Sn3Pd8 in C2/m, under uniaxial strain of +3% in the [100] direction by r2SCAN+D3(BJ)-ATM -> cell volume per atom 16.1 Å³/atom
Hg2MgSe3 in P-3m1 by DFT (r2SCAN) -> cell volume per atom 22.9 Å³/atom
Al4CuCo3 in P3m1 by r2SCAN+rVV10 -> cell volume per atom 12.9 Å³/atom
AlIn5P4Sb2 in Cm, under uniaxial strain of -0.5% in the [010] direction by DFT-PBEsol -> cell volume per atom 27.3 Å³/atom
InPt2 in P6_3/mmc, at a pressure of 15 GPa by DFT (r2SCAN) -> cell volume per atom 15.8 Å³/atom
FeV3 in Pm-3n by HISS -> cell volume per atom 11.8 Å³/atom
Y3Li2NaS6 in C2/m by hybrid DFT (HSE06) -> cell volume per atom 21.1 Å³/atom
AgMo in Pmma by TM -> cell volume per atom 16.0 Å³/atom
RbCuC2 in P42/mmc by DFT (LDA) (remark: doubtful: it relaxed to a cell whose proportions differ from the given one's by over 8%) -> cell volume per atom 22.0 Å³/atom; vs measured: volume = 25.13 Å³/atom (diffraction)
Be4CdZn2STe6 in Cm by PET-MAD-S 1.6 (machine-learned potential) -> cell volume per atom 24.4 Å³/atom
HfIn2C in P6_3/mmc by DFT-PBEsol -> cell volume per atom 18.0 Å³/atom
ScSi2 in Cmcm by DFT (r2SCAN) -> cell volume per atom 16.9 Å³/atom; vs measured: ScSi2 (P6/mmm): volume = 14.97 Å³/atom (diffraction)
PbAs in C2/m by rev-vdW-DF2 -> cell volume per atom 30.5 Å³/atom
Al3Ga5Se5S3 in P3m1, at a pressure of 4.5 GPa by r2SCAN+D3(BJ) -> cell volume per atom 21.2 Å³/atom
Sc6TeS4 in C2/m by hybrid DFT (HSE06) -> cell volume per atom 19.7 Å³/atom
Al4GaBP6 in Cm, under uniaxial strain of +1% in the [010] direction by DFT (r2SCAN) -> cell volume per atom 19.0 Å³/atom
SnBr2I2 in C2/c, at a pressure of 1 GPa by r2SCAN+D3(BJ) -> cell volume per atom 37.4 Å³/atom
CuAu3Cr2 in P4/mmm by DFT (r2SCAN) (remark: not the ground state) -> cell volume per atom 16.0 Å³/atom
Ni5Pt7 in Pmm2, +2% (010) biaxial strain by MEAM (force field) -> cell volume per atom 13.7 Å³/atom
Hf3TiC2S2 in P-3m1, +1.2% biaxial strain in the (0001) plane by PET-OMAD-S (machine-learned potential) -> cell volume per atom 14.1 Å³/atom
Cu6SiO8 in Fm-3m, at a pressure of 6 GPa by MACE-MPA-0 (machine-learned potential) -> cell volume per atom 12.0 Å³/atom
MoAs2 in Cmc2_1, at a pressure of 12 GPa by PET-OMat-S (machine-learned potential) -> cell volume per atom 16.0 Å³/atom; vs measured: MoAs2 (C2) at ambient pressure: volume = 16.77 Å³/atom (diffraction)
NiRu2Hf3 in I4/mmm, I4/mmm configuration, 56% heteroatomic pairs by MACE-MPA-0 (machine-learned potential) -> cell volume per atom 16.7 Å³/atom
MgCa in Pnma by DFT-PBEsol -> cell volume per atom 30.3 Å³/atom
MgEuSb in I4/mmm by DFT (r2SCAN) -> cell volume per atom 27.8 Å³/atom
S2I in C2/m by PET-OMat-S+D3(BJ) (machine-learned potential) -> cell volume per atom 26.4 Å³/atom
cubic Laves phase Cr2Zr by r2SCAN+rVV10 -> cell volume per atom 14.8 Å³/atom; vs measured: volume = 15.65 Å³/atom (diffraction)
Cu2UP2O10 in C2/m, +1% (010) biaxial strain by DFT-PBEsol -> cell volume per atom 13.2 Å³/atom
SrMg2Te3 in P-3m1 by optB88-vdW -> cell volume per atom 30.4 Å³/atom
CoYF5 in C2/c by hybrid DFT (HSE06) -> cell volume per atom 14.7 Å³/atom
Zr4TiTaN6 in Amm2, +2% biaxial strain in the (100) plane by DFT-PBEsol -> cell volume per atom 11.5 Å³/atom
C6H16Ga2Cl4N2 in P-1 by PET-OMAD-S+D3(BJ) (machine-learned potential) -> cell volume per atom 10.8 Å³/atom